Computed values

At the HSE06@PBE level, Sn₃HfO₈ [P4̄2m, No. 111] (pressurized to 4 GPa) shows a calculated band gap of 3.52 eV.

According to PET-OMat-S (machine-learned potential), Ni₅PtFe₂Mn₂ [P4mm, No. 99] has an elastic stiffness coefficient c44 of 101.0 GPa.

According to GGA-PBE, Fe₃MnP₂ [Pm, No. 6] has a volume of 11.3 A^3/atom.

According to HSE06@PBE, a freestanding sheet of ZrHfS₄ has an ionization potential (IP) of 7.00 eV.

At the PET-MAD-S 1.6 (machine-learned potential) level, ScIn₅N₆ [P31m, No. 157] (remark: without LO-TO splitting) shows an ω_max(Γ) of 579 cm⁻¹.

According to HSE06@PBE, GeSiO₄ [Cmmm, No. 65] has a calculated band gap of 5.05 eV.

At the PET-MAD-S 1.6 (machine-learned potential) level, FeSi-type ruthenium monosilicide [P2₁3, No. 198] ((001) plane strained biaxially by +2%) shows an E_strained − E_unstrained of 6.676 meV per atom and an average of the two in-plane principal stresses (tension taken as positive) of 4.046 GPa.

At the LDA level, InY₆BN₈ [C2/m, No. 12] shows a formation enthalpy of -1.60 eV/atom.

At the PET-OMat-S (machine-learned potential) level, Nb3Si5C4Ge4 [Pm] shows a frequency of the lowest Γ-point optical mode (negative values denote imaginary frequencies) of -26.58 cm⁻¹.

At the PBE+D3(BJ) level, ε-indium monoselenide [P6̄m2, No. 187] ((0001) plane strained biaxially by -2%) shows an E_strained − E_unstrained of 6.508 meV per atom and an average of the two in-plane principal stresses (tension taken as positive) of -1.671 GPa.

According to GGA-PBE, cubic LaAlO3 [Pm-3m] (-1.5% uniaxial strain along [111]) has an E_strained − E_unstrained of 2.880 meV per atom and a uniaxial stress (tension positive) of -5.630 GPa.

At the r²SCAN level, PdCu5Sn2 [Pm] (-0.5% uniaxial strain along [100]) shows a largest Cu–ligand distance in the first coordination shell of 2.918 Å and an average transverse strain of 0.172 %.

At the GGA-PBEsol level, AsNbO4 [Cmmm] shows a frequency of the lowest Γ-point optical mode (negative values denote imaginary frequencies) of -260.3 cm⁻¹.

At the GGA-PBEsol level, Sb₄Si₃O₁₂ [I4̄3d, No. 220] shows a volume of 14.2 A^3/atom.

According to GGA-PBE, Sn₃ZrS₈ [R3̄m, No. 166] (ε = +1.6% along [0001], all other strain components zero) has an avg. NN distance r_NN of 2.606 Å, a shortest S–neighbor distance in the first coordination shell of 2.597 Å and a largest S–ligand distance in the first coordination shell of 2.612 Å.

According to GGA-PBEsol, Al₃Ni₂Pt [Fmm2, No. 42] has a density of states N(E) averaged over approximately E_F ± 0.2 eV of 0.396 states/eV per atom.

At the MACE-MPA-0 (machine-learned potential) level, TiZr₂SiO₈ [I4̄m2, No. 119] shows an elastic stiffness coefficient c44 of 53.69 GPa.

At the MACE-MPA-0+D3(BJ) (machine-learned potential) level, AlGaIn₂O₆ [Cm, No. 8] shows a formation enthalpy of -2.12 eV/atom.

According to SevenNet-l3i5 (machine-learned potential), ScLuSi₂O₇ [C2, No. 5] has a formation enthalpy of -3.22 eV/atom.

According to AM05, Zr6AlSiC4 [P-6m2] (on the lattice of Ti6AlSiC4) has a density of states N(E) averaged over approximately E_F ± 0.4 eV of 0.337 states/eV per atom.

According to HSE06, zirconium tetrachloride (ZrCl₄) [P2/c, No. 13] has a calculated smallest valence-to-conduction band gap at the same k-point of 4.878 eV.

At the GGA-PBEsol level, AlMnY [P4/nmm, No. 129] shows a volume of 19.7 A^3/atom.

At the GGA-PBE level, AlGa₂P₂As [P3m1, No. 156] (ε = +2% along [11̄00], all other strain components zero) shows a calculated smallest valence-to-conduction band gap at the same k-point of 1.032 eV.

At the revTPSS level, WMoSe6 [P4/mmm] (remark: doubtful) shows a density of states N(E) averaged over approximately E_F ± 0.2 eV of 0.712 states/eV per atom.

According to r²SCAN, PbAg₂PBr [Cmmm, No. 65] (with the lattice vectors of K₂PbPBr) has an avg. NN distance r_NN of 2.675 Å and an average distance from the Ag site to its 8 nearest neighbors of 3.497 Å.

According to LDA, ZnMgSSe [R3m, No. 160] has a volume of 17.6 A^3/atom.

According to LDA, zinc-blende GaAs [F-43m] (-0.75% biaxial strain in the (110) plane) has a volume of 22.0 A^3/atom. When unstrained GaAs (F-43m) is measured, the volume is 22.59 Å³/atom (diffraction).

According to revPBE, CdAg2 [Fd-3m] has a density of states N(E) averaged over approximately E_F ± 0.2 eV of 0.323 states/eV per atom.

According to r²SCAN, VTiTa₂C₄ [C2/m, No. 12] (+2.4% axial strain in the [010] direction) has a calculated band gap of 0.00 eV.

According to r²SCAN, titanium (Ti) [Fm3̄m, No. 225] (remark: doubtful: it includes the strain energy of another functional's geometry) has an energy difference ΔE with respect to the P6/mmm phase of 89.25 meV per atom.

According to PBE+D3(BJ), MoTiTe₄ [P2₁/m, No. 11] ((001) plane strained biaxially by +3%) has a largest Te–ligand distance in the first coordination shell of 2.861 Å and an out-of-plane strain normal to (001) of -2.293 %.

According to SCAN, silicon (Si) [Pm3̄m, No. 221] has a density of states N(E) averaged over approximately E_F ± 0.2 eV of 0.403 states/eV per atom and an avg. Fermi velocity v_F of 13.66 10⁵ m/s.